When silicon-I is calculated with DFT (LDA) (remark: without LO-TO splitting), the top optical phonon is 513 cm⁻¹. Measurements on it find a highest zone-centre phonon of 520 cm⁻¹ (diamond cubic, single crystal, micro-Raman).
We ran RPBE+D3 on CGeSi$_{2}$ (R3m) and found that its volume is 15.4 Å³ per atom.
When MoNbS$_{6}$W (Cm) (biaxially strained by +1.5% in the (010) plane) is calculated with GFN1-xTB (tight binding), the volume is 17.2 Å³ per atom.
We ran DFT (LDA) on BiSb3SeTe5 (Cm) and found that its volume is 30.6 Å³ per atom.
When O$_{2}$PbSn (Pmn2$_{1}$) is calculated with DFT (LDA), the calculated smallest direct gap is 1.650 eV.
When bulk Janus 3R-MoSSe is calculated with DFT-PBE, the calculated band gap is 0.68 eV. Experimentally, MoSSe (P3m1) has a band gap of 1.96 eV (film, 1 layer, 13 K, scanning tunnelling spectroscopy).
We ran DFT (LDA) on Cd$_{3}$MgO$_{4}$ (P3m1) ([0001] axis strained by +1%, remaining dimensions unchanged) and found that its energy relative to the unstrained cell is 0.662 meV/atom and its uniaxial stress, positive in tension is 1.721 GPa.
We ran SevenNet-0 (machine-learned potential) on Fe$_{2}$NiPt (I4/mmm) and found that its energy of formation is -0.11 eV per atom.